DFT results

Task: estimate the r2SCAN-L result for Ag3AlS4 (Pc).
Answer: theoretical energy band gap 0.0 eV

Task: estimate the HSE result for monoclinic CrPS3 (C2/m) (lattice parameters set to CrPSe3 values).
Answer: theoretical energy band gap 0.0 eV

Q: What does TPSS give for tetragonal YFe2GeP (I4mm) (uniaxially strained by +2.4% along [110])?
A: The theoretical energy band gap is 0.0 eV.

Q: What does GGA-PBEsol give for NiAs-type ScTe (P63/mmc) (-1.5% biaxial strain in the (10-10) plane, other dimensions held)?
A: The theoretical energy band gap is 0.0 eV.

Q: What does HSE06+D3 give for triclinic C10H6Br2N2O4 (P-1) (P = 1 GPa)?
A: The theoretical energy band gap is 2.3 eV.

Q: What does PBE0 give for orthorhombic tantalum(V) nitride (Cmcm) (remark: doubtful: the step to a band edge, which was taken from another method's bands, may not hold here)?
A: The theoretical energy band gap is 2.9 eV.

Q: What does HSE give for Rb2LaBiS4 (P2/m) (at 1 GPa)?
A: The theoretical energy band gap is 2.7 eV.

Task: estimate the MVS result for monoclinic VReTe4 (Cm) (P = 4 GPa).
Answer: theoretical energy band gap 0.0 eV

Q: What does OFR2 give for cubic NpSn3 (Pm-3m)?
A: The theoretical energy band gap is 0.0 eV.
In the lab, NpSn3 (Pm-3m) shows a band gap of 0 eV (a metal, no gap).

Task: estimate the r2SCAN0 result for monoclinic C2As2F12N2Te4 (P2_1/c) (P = 2 GPa).
Answer: theoretical energy band gap 2.9 eV

Q: What does HSE06@PBE give for CaMgMo2N6 (P1) (+2% biaxial strain in the (010) plane, other dimensions held)?
A: The theoretical energy band gap is 1.2 eV.

Task: estimate the DD-r2SCANH result for gamma-GaSe (R3m) (at 3 GPa).
Answer: theoretical energy band gap 1.7 eV
In the lab, GaSe (R3m) at ambient pressure shows a band gap of 2.01 eV (295 K, photoluminescence peak).

Q: What does PBEsol0 give for tetragonal germanium ditelluride (P4_12_12)?
A: The theoretical energy band gap is 1.7 eV.
In the lab, GeTe2 (amorphous) shows an optical gap of 0.85 eV (film, as-deposited, 100 nm thick, Tauc plot).

Task: estimate the HSE06+D3 result for monoclinic ZrPt2Se6 (C2/m) ((001)-plane biaxial strain: +1.2%).
Answer: theoretical energy band gap 1.0 eV

Q: What does HSE give for rhombohedral Pb2STe (R-3m)?
A: The theoretical energy band gap is 1.0 eV.

Q: What does HSE give for orthorhombic strontium zirconium selenide (Pnma) (uniaxially strained by +0.5% along [001])?
A: The theoretical energy band gap is 0.9 eV.